1. orthorhombic Ca2NbPt3Ge4 in No. 21, substitutional In on the Ge site (site 3 of 3), substituted fraction x = 1/12: PET-OMat-S (machine-learned potential) substitution energy 1.25 eV
2. rhombohedral KCd4P3 in No. 166, substitutional Zn on the Cd site (3-fold site), substituted fraction x = 1/16: r2SCAN+D4 substitution energy -0.20 eV
3. Ca4Ag2Ga in R-3m: optPBE-vdW (remark: doubtful: it includes the strain energy of another functional's geometry) formation energy -0.34 eV/atom
4. cubic ScAuAgGa in No. 216, (110) facet, 6.9 Å slab: HSE06 hybrid DFT (remark: doubtful: the cells may differ in a second way, such as a distortion that only some of them made, so their differences needn't come from the stated change) work function 4.16 eV
5. tetragonal La3ScZn4 in No. 123, neutral Zn antisite on the La site (12-fold site), calculated in a cell of 32 atoms: r2SCAN+D3(BJ)-ATM density of states within about 0.4 eV of the Fermi level 0.855 states/eV per atom
6. V2Ti2O7 in C2/m, Fe substituting for Ti, 1 in 6: r2SCAN meta-GGA net spin moment of the cell 16 μB, largest spin moment on one atom 3.767 μB
7. orthorhombic RbAuSe in No. 63, substitutional Hg on the Au site, substituted fraction x = 1/8: DFT-LDA net spin moment of the cell 0.995 μB, largest spin moment on one atom 0.275 μB
8. monoclinic MnPtSe4 in No. 12, two-dimensional crystal, 1-layer-thick film: r2SCAN+rVV10 (remark: not the ground state) cleavage energy 0.35 J/m2
9. BaAgBi in P-6m2, (11-20) surface, 4.9 Å film: r2SCAN meta-GGA surface energy 0.62 J/m2
10. trigonal Sc3In2GaN6 in No. 164, neutral O at an interstitial site, 36-atom cell, chemical potentials of the pure elements: DFT (PBEsol) formation energy -0.06 eV
11. tetragonal Ba2CrO3F in No. 129, neutral Ba vacancy (next to 5 F and 4 O), calculated in a cell of 28 atoms: r2SCAN+rVV10 net spin moment of the cell 10 μB, largest spin moment on one atom 2.334 μB
12. orthorhombic NbCoP in No. 62, (100) facet, 12.1 Å slab: HSE06 hybrid DFT theoretical band gap 0.00 eV
13. Rb2SrSnTe4 in I-42m: r2SCAN meta-GGA electron effective mass 0.43 m_e
14. EuAgSeF, (101)-oriented film, approx. thickness 11 Å, Te instead of the outermost Se: DFT (PBEsol) (remark: doubtful) work function 3.80 eV
15. monoclinic Cd2Zn3S5 in No. 8, (010) facet, 7.8 Å slab: WC (remark: doubtful: it includes the strain energy of another functional's geometry) surface energy 0.53 J/m2
16. pyrite-type tin(IV) oxide, substitutional P on the Sn site, substituted fraction x = 1/8: AM05 substitution energy 1.14 eV
17. Hf5NbRu6 in Immm: HSE06 hybrid DFT density of states within about 0.4 eV of the Fermi level 0.294 states/eV per atom
18. cubic Si (elemental silicon) in No. 206, (110) facet, H-passivated thin film, t = 9.3 Å: HSE06 hybrid DFT theoretical smallest direct gap 0.986 eV [observed: bulk Si (Ia-3): band gap 0.03 eV (far-infrared transmission)]
19. orthorhombic In3GaAl3P7 in No. 44, substitutional Hf on the In site (site 1 of 3), substituted fraction x = 1/6: r2SCAN+rVV10 (remark: doubtful) net spin moment of the cell 0.167 μB, largest spin moment on one atom 0.063 μB
20. monoclinic LiFeSiO4 in No. 7, neutral O vacancy (site 2 of 4), calculated in a cell of 28 atoms: HSE06 hybrid DFT (remark: doubtful) theoretical widest gap near the Fermi level 2.015 eV
21. TiIn, (001)-oriented film, ~10 Å thick ({10-10} of the parent hexagonal lattice): DFT (PBEsol) (remark: doubtful: the cells may be in different spin or electronic states, so their differences needn't come from the stated change) density of states within about 0.2 eV of the Fermi level 1.498 states/eV per atom
22. orthorhombic Cd2HgTe3 in No. 44, (100) facet, 9.2 Å slab: HSE12 ionization potential 5.80 eV
23. orthorhombic In5Ga3P3As5 in No. 25, neutral In vacancy (next to 3 As and 1 P), calculated in a cell of 32 atoms: r2SCAN meta-GGA theoretical widest gap near the Fermi level 0.481 eV, theoretical gap between filled and empty levels 0.000 eV
24. B2 RhAl in Pm-3m, Re substituting for Rh, 1 in 16: DFT (PBEsol) density of states within about 0.4 eV of the Fermi level 0.230 states/eV per atom
25. monoclinic SrCu12 in No. 12, neutral Sr self-interstitial, calculated in a cell of 26 atoms: DFT (PBEsol) density of states within about 0.4 eV of the Fermi level 0.344 states/eV per atom
26. spinel zinc gallium oxide in No. 227: DD-r2SCANH theoretical widest gap near the Fermi level 5.675 eV, theoretical gap between filled and empty levels 5.675 eV
27. tetragonal PdNi2S4 in No. 141, neutral S vacancy, 28-atom cell, chemical potentials of the pure elements: r2SCAN meta-GGA formation energy 1.30 eV
28. trigonal Hf3TiSe4Te4 in No. 156, substitutional As on the Se site (site 3 of 4), substituted fraction x = 1/12: PET-OMat-S (machine-learned potential) (remark: doubtful: it includes the strain energy of another functional's geometry) substitution energy 1.60 eV
29. monoclinic InClBr2 in No. 5, two-dimensional crystal, 1-layer-thick film: HSEsol theoretical band gap 4.40 eV
30. cubic VWMoRu in No. 216, neutral Mo antisite on the W site, calculated in a cell of 32 atoms: DFT (PBEsol) density of states within about 0.4 eV of the Fermi level 1.010 states/eV per atom
31. tetragonal LaPd4Sn6 in No. 121: HISS theoretical band gap 0.00 eV
32. MgHf4InN2 in P-6m2, (11-20) surface, 8.0 Å film: r2SCAN+SOC density of states within about 0.2 eV of the Fermi level 0.568 states/eV per atom